Simulation summary

Ca<sub>2</sub>SiO<sub>4</sub> in Pbam by SevenNet-0 (machine-learned potential) => bulk modulus K 127 GPa [expt.: Ca2SiO4 (P21/c): bulk modulus 103 GPa (powder)]
intermetallic InZrAg in P6<sub>3</sub>/mmc, on the lattice of MgZrAg by WC => average DOS within approximately ±0.2 eV of the Fermi level 0.752 states/eV per atom
intermetallic Nb<sub>2</sub>ReZn in P4/mmm by BLYP => Debye temperature (elastic) 268.8 K
intermetallic NbMo<sub>2</sub> in Fd-3m by PBEsol => bulk modulus K 237 GPa
TaMoC<sub>2</sub> (tantalum molybdenum carbide) in P-6, on the lattice of TaNbC2 by HISS => computed energy gap 0.00 eV
CaIn3 in Pm-3m by LDA (remark: doubtful) => ⟨v<sub>F</sub>⟩ 9.456 10⁵ m/s
Sc<sub>3</sub>ZnAl<sub>3</sub>Ge<sub>2</sub> (scandium zinc aluminum germanide) in P-62m by r²SCAN => average DOS within approximately ±0.2 eV of the Fermi level 0.450 states/eV per atom
LaBiFeAlO<sub>6</sub> in R3 by PBEsol (remark: not the ground state; doubtful: two programs disagree under PBEsol) => electron band mass 1.41 m0
AuTi6Te2 in P-62m, No. 189 by r²SCAN => volume 18.4 A^3/atom
Al<sub>3</sub>NP<sub>2</sub> in Imm2, at 5 GPa by PBEsol (remark: doubtful: the gap is so narrow that the bands may be crossed or inverted) => computed energy gap 0.09 eV
intermetallic Mg<sub>3</sub>Pt<sub>2</sub>Cu in P4/mmm by PBEsol => ρλ figure of merit for c-axis transport 10.78 10⁻¹⁶ Ω m²
B2 SrTe by GW (G0W0@HSE06) => computed energy gap 1.60 eV [expt.: SrTe (Fm-3m): smallest direct gap 3.6 eV (optical spectroscopy)]
AuBiO<sub>2</sub> (gold bismuth oxide) in C2/m by r2SCAN+D4 (remark: doubtful: it includes the strain energy of another functional's geometry) => E<sub>f</sub> -0.79 eV/atom
Sr<sub>4</sub>CoCuAg<sub>2</sub>N<sub>2</sub> in I4/mmm by vdW-DF-cx => net magnetic moment μ 0.10 μB per atom
Cs$_{3}$Rb$_{2}$LiSb$_{2}$ in R$\bar{3}$m by N12 (remark: doubtful: it includes the strain energy of another functional's geometry) => E<sub>f</sub> -0.25 eV/atom
intermetallic LiYAuIn in F-43m by LDA => E<sub>f</sub> -0.76 eV/atom
Ba<sub>6</sub>S<sub>5</sub>Te in C2/m by HSE06 => computed energy gap 2.82 eV
intermetallic V<sub>5</sub>RhZn<sub>2</sub> in P-4m2 by HISS => computed energy gap 0.00 eV
Si<sub>4</sub>C<sub>3</sub>Ge in I-42m by PET-OMat-S (machine-learned potential) => volume 12.8 A^3/atom
Mg3N2 in P63/mmc by r2SCAN+D3(BJ) => volume 12.3 A^3/atom
CsLiZnTe2 in P3m1 by r²SCAN => density 4.664 g/cm³, average distance from each atom to its closest neighbor 2.900 Å, lattice constant a 4.569 Å, unit-cell edge length c 9.066 Å, mean distance d<sub>avg</sub> of the 9 nearest atoms from the Cs site 3.966 Å
Cu2CdSiS2Te2 in C2, +2% uniaxial strain along [001], other dimensions held by DD-r2SCANH => computed energy gap 1.62 eV
Cu<sub>4</sub>Sb (copper antimonide) in I4/m by PBEsol => density 9.229 g/cm³, average distance from each atom to its closest neighbor 2.563 Å, lattice constant a 6.011 Å, unit-cell edge length c 3.744 Å, mean distance d<sub>avg</sub> of the 12 nearest atoms from the Sb site 2.701 Å
ordered SbSeI<sub>0.75</sub>Cl<sub>0.25</sub> in Cm by rVV10 => lowest zone-center optical phonon frequency (negative if imaginary) 22.14 cm⁻¹
PbGe<sub>5</sub> (lead germanide) in P-4m2 by PBEsol => E<sub>f</sub> 0.14 eV/atom
Co<sub>2</sub>AlSi (cobalt aluminum silicide) in Fm-3m by HSE06 => computed energy gap 0.00 eV
4H-ZnS, at 2.5 GPa by DD-RSH-CAM => computed smallest direct gap 4.072 eV [expt.: ZnS (4H, P63mc) at ambient pressure: band gap 3.85 eV]
Au5Ag in Cmmm, +1% uniaxial strain along [010] by LDA => volume 16.5 A^3/atom
Mg<sub>2</sub>Y<sub>6</sub>Ga<sub>3</sub>Si (magnesium yttrium gallium silicide) in I4mm by PET-OMAD-S (machine-learned potential) => transverse elastic wave velocity in the polycrystal 2.293 km/s, Debye temperature (elastic) 267.8 K
CdIn<sub>4</sub>P<sub>4</sub>Se in R3m by HSE06 => volume 26.3 A^3/atom
BaPbW2O8 in I-4m2 by N12 => bulk modulus K 59 GPa
ordered Mg<sub>0.25</sub>Cd<sub>0.25</sub>Hg<sub>0.5</sub>S in Cm by LDA (remark: doubtful: it includes the strain energy of another functional's geometry) => E<sub>f</sub> -0.74 eV/atom